Computed values

TlGeN<sub>2</sub> (P6<sub>3</sub>/mmc, no. 194), at 1.5 GPa
functional: PBEsol
relative volume change: -3.038 %

Ag2NiGeO4 (Pmm2), -1% biaxial strain in the (001) plane
functional: PBEsol
average volume per atom: 11.6 Å^3/atom

klockmannite CuSe (P6<sub>3</sub>/mmc, no. 194)
functional: PBEsol
DOS within ~0.4 eV of E<sub>F</sub>: 0.327 states/eV per atom

InSc<sub>4</sub>YN<sub>6</sub> (P4mm, no. 99)
functional: MACE-MPA-0 (machine-learned potential)
lowest q = 0 optical phonon frequency ν<sub>opt</sub> (minus sign if imaginary): 98.31 cm⁻¹

Sn<sub>3</sub>CdS<sub>2</sub>Se<sub>2</sub> (R-3m, no. 166)
functional: LDA
average volume per atom: 23.2 Å^3/atom

ZrTiS<sub>4</sub> (P3m1, no. 156), +0.75% uniaxial strain along [11-20]
functional: WC
calculated E<sub>gap</sub>: 0.22 eV

Al<sub>6</sub>PAs<sub>5</sub> (Pm, no. 6)
functional: GFN1-xTB (tight binding)
modulus of rigidity (Hill average): 29.36 GPa
Young's modulus E in the Hill approximation: 77.03 GPa
Poisson's ratio (Voigt–Reuss–Hill average): 0.312
Vickers hardness H<sub>V</sub> from an empirical formula: 4.433 GPa
speed of sound (longitudinal, polycrystalline): 5.435 km s⁻¹
polycrystalline transverse sound velocity: 2.841 km s⁻¹

ZrSnGeSi3N8 (R3m), +2.4% uniaxial strain along [0001], other dimensions held
functional: r2SCAN
CBM effective mass: 0.18 m_0

Li5CrF8 (R-3m)
functional: PBE+U
net spin moment: 0.21 μ_B/atom

CrHfCN (R3m, no. 160)
functional: MACE-MPA-0 (machine-learned potential)
modulus of rigidity (Hill average): 121.2 GPa
Young's modulus E in the Hill approximation: 310.5 GPa
elastic stiffness coefficient c<sub>11</sub>: 390.9 GPa
elastic stiffness coefficient c<sub>12</sub>: 156.5 GPa
elastic stiffness coefficient c<sub>13</sub>: 153.8 GPa
elastic stiffness coefficient c<sub>33</sub>: 411.8 GPa

CoMo<sub>3</sub> (P4/mmm, no. 123)
functional: vdW-DF-C09
E<sub>form</sub>: 0.17 eV per atom

LaIr3 (R-3m), -0.8% biaxial strain in the (0001) plane
functional: PET-MAD-S 1.6 (machine-learned potential)
strain energy per atom: 1.926 meV per atom
half-trace of the in-plane stress tensor (compression negative): -2.090 GPa

rutile TiO2 (P42/mnm), +1.5% shear strain between [100] and [001]
functional: PBEsol
remark: doubtful
CBM effective mass: 0.82 m_0
experiment: unstrained TiO2 (anatase, I41/amd): electron mass = 1 m_e (approximate)

AuIn2Sb2 (P-1), +1.5% biaxial strain in the (001) plane
functional: PBEsol
distance from In to its farthest first-shell neighbor: 3.669 Å
strain perpendicular to the (001) plane: -1.182 %

Al<sub>4</sub>CuRu (P4/nmm, no. 129), -1% biaxial strain in the (001) plane
functional: r2SCAN
DOS within ~0.4 eV of E<sub>F</sub>: 0.390 states/eV per atom
strain energy per atom: 1.970 meV per atom
half-trace of the in-plane stress tensor (compression negative): -1.610 GPa

PtCoCu2 (R3m)
functional: SevenNet-l3i5 (machine-learned potential)
E<sub>form</sub>: 0.03 eV per atom

PdTe<sub>2</sub> (P-3m1, no. 164), at 1 GPa
functional: PBE
DOS within ~0.2 eV of E<sub>F</sub>: 0.499 states/eV per atom

Al<sub>2</sub>PAs (R3m, no. 160), -1.2% biaxial strain in the (11-20) plane
functional: r2SCAN
average volume per atom: 21.4 Å^3/atom

Ti<sub>7</sub>HfN<sub>4</sub> (Imm2, no. 44), +1.5% shear strain between [010] and [001]
functional: PBEsol
DOS within ~0.4 eV of E<sub>F</sub>: 0.500 states/eV per atom
strain energy per atom: 0.400 meV per atom
shear stress component: 0.699 GPa

NbWTe4 (P-6m2)
functional: optB88-vdW
DOS within ~0.2 eV of E<sub>F</sub>: 0.579 states/eV per atom

InAl<sub>5</sub>Te<sub>3</sub>Se<sub>3</sub>, two-dimensional crystal
functional: r2SCAN
remark: doubtful
ionization energy: 5.56 eV

ReAgO<sub>4</sub> scheelite
functional: r2SCAN
K<sub>0</sub>: 48 GPa
experiment: bulk modulus = 31 GPa

Al<sub>5</sub>NP<sub>2</sub>As<sub>2</sub> (R3m, no. 160), on the lattice of Ga5NP2As2
functional: HSE03
calculated smallest direct gap: 0.558 eV

BaSrZr2O6 (P4/mmm), +3.6% biaxial strain in the (001) plane, other dimensions held
functional: PBEsol
CBM effective mass: 0.52 m_0

Al<sub>2</sub>Ga<sub>2</sub>CdMgO<sub>8</sub> (Imm2, no. 44), +2% uniaxial strain along [100], other dimensions held
functional: r2SCAN
strain energy per atom: 3.674 meV per atom
uniaxial stress σ (positive in tension): 5.892 GPa

BiSbIBr<sub>5</sub>, two-dimensional crystal, +1.5% biaxial strain in its plane
functional: LDA
remark: doubtful
ionization energy: 7.09 eV

InAl2GaS6 (R3), +2.4% biaxial strain in the (11-20) plane
functional: LDA
average volume per atom: 18.5 Å^3/atom

Mo<sub>2</sub>W<sub>5</sub> (Fmmm, no. 69), +3.6% uniaxial strain along [010]
functional: r2SCAN
average volume per atom: 16.1 Å^3/atom

double perovskite WCuBa<sub>2</sub>O<sub>6</sub>
functional: PBEsol
E<sub>form</sub>: -2.35 eV per atom

AuSbSe2 (P3m1)
functional: AM05
average volume per atom: 29.4 Å^3/atom

B20 NiSi, +3% uniaxial strain along [110]
functional: SevenNet-0 (machine-learned potential)
average volume per atom: 11.5 Å^3/atom
experiment: unstrained NiSi (Pnma): volume = 12.09 Å³/atom (diffraction)

Hg<sub>3</sub>Na (Pm-3m, no. 221)
functional: LDA (VWN)
remark: doubtful
mean Fermi velocity ⟨v<sub>F</sub>⟩: 9.727 10⁵ m/s